DFT results

Formula, Symmetry, System, experimental value, Method, Remark, Result
BN, F-43m, -, volume 5.91 Å³/atom (diffraction), PBEsol, -, volume per atom 5.9 Å3/atom
monoclinic Ag2Te, -, -, "volume 22.56 Å³/atom (297 K, diffraction)", r2SCAN, -, volume per atom 23.0 Å3/atom
TiNb3O8, P2/m, -, -, PET-OMat-S (machine-learned potential), -, frequency of the lowest Γ-point optical mode (negative values denote imaginary frequencies) 88.55 cm⁻¹
ordered Sr0.5Ca0.5Sb2O6, P-31m, -, -, PBEsol, -, electron effective mass m* 0.40 m0
Sr4Bi2O, I4/mmm, -, -, LDA, -, volume per atom 29.6 Å3/atom
Mo3NbS8, P-6m2, -, -, PBE+D3(BJ), -, formation energy from the elements -1.05 eV/atom
VW3Ge4Si4, Imm2, -, -, MACE-MPA-0 (machine-learned potential), -, volume per atom 14.2 Å3/atom
Hf2ZrC2N, P3m1, -, -, PBE, -, unit-cell edge length a 3.278 Å; unit-cell parameter c 8.025 Å; ρ_calc 10.81 g/cm3; mean nearest-neighbour distance 2.296 Å; shortest C–X distance (X in the first shell) 2.273 Å; longest C bond length in the first coordination shell 2.339 Å
NbMo3Se2Te6, Cm, -, -, rev-vdW-DF2, -, ρ_calc 7.372 g/cm3; mean nearest-neighbour distance 2.650 Å; unit-cell edge length a 28.11 Å; b 3.511 Å; unit-cell parameter c 6.081 Å; β (conventional cell) 101.7 deg
TaNb2C3, Amm2, -, -, PET-OMat-S (machine-learned potential), -, volume per atom 11.7 Å3/atom
YbCrMnBi2, P3m1, +3% biaxial strain in the (0001) plane, -, PBE, -, strain along the (0001) plane normal -2.920 %
BaSb2Co2O7, C2, -, -, r2SCAN, -, total magnetic moment per atom 0.00 μB/atom
HfNiGe2, Pmn2_1, +2.4% uniaxial strain along [001], -, LAK, -, electronic DOS in a window of about ±0.2 eV centered on the Fermi energy 0.375 states/eV per atom
CsCl-type TlI, Pm-3m, -, volume 36.99 Å³/atom (diffraction), LDA, -, volume per atom 33.4 Å3/atom
ordered Hf0.5Zr0.5O2, P-4m2, -1% biaxial strain in the (001) plane, -, PBE, without LO-TO splitting, maximum zone-center phonon frequency (no LO-TO splitting) 662 cm⁻¹
Pb3ZrTi2O9, P4mm, -, -, PBE, -, electron effective mass m* 0.82 m0
rutile TiO2, P4_2/mnm, -1% uniaxial strain along [001], unstrained TiO2 (P42/mnm): volume 10.41 Å³/atom (diffraction), Buckingham (force field), -, volume per atom 10.1 Å3/atom
SiGeN2O, Cc, +1% uniaxial strain along [100], -, PET-MAD-S 1.6+D3(BJ) (machine-learned potential), -, volume per atom 12.7 Å3/atom
Ce2BiO2, I4/mmm, "+3% biaxial strain in the (100) plane, other dimensions held", -, PBEsol, -, mean nearest-neighbour distance 2.561 Å; shortest O–X distance (X in the first shell) 2.315 Å; longest O bond length in the first coordination shell 2.357 Å
SnPbSeTe, P4/mmm, -, -, LDA, -, volume per atom 28.9 Å3/atom
Pt, Fm-3m, +1.6% biaxial strain in the (001) plane, unstrained Pt (Fm-3m): volume 15.09 Å³/atom (diffraction), PBEsol, -, volume per atom 15.2 Å3/atom
ZrMoN2, P-3m1, "+2% uniaxial strain along [1-100], other dimensions held", -, PBE, -, mean nearest-neighbour distance 2.242 Å; shortest Zr–X distance (X in the first shell) 2.315 Å; longest Zr bond length in the first coordination shell 2.319 Å
Si3As4, P6_3/m, -, -, PBE, -, ρ_calc 3.563 g/cm3; mean nearest-neighbour distance 2.409 Å; unit-cell edge length a 10.23 Å; unit-cell parameter c 3.948 Å; As-site bond length averaged over the 3 nearest neighbours 2.421 Å
BaSrTi2O6, P4mm, +3% biaxial strain in the (001) plane, -, optB88-vdW, -, "ΔE vs. the undeformed cell 20.22 meV per atom; average in-plane normal stress (+ tensile, − compressive) 8.254 GPa"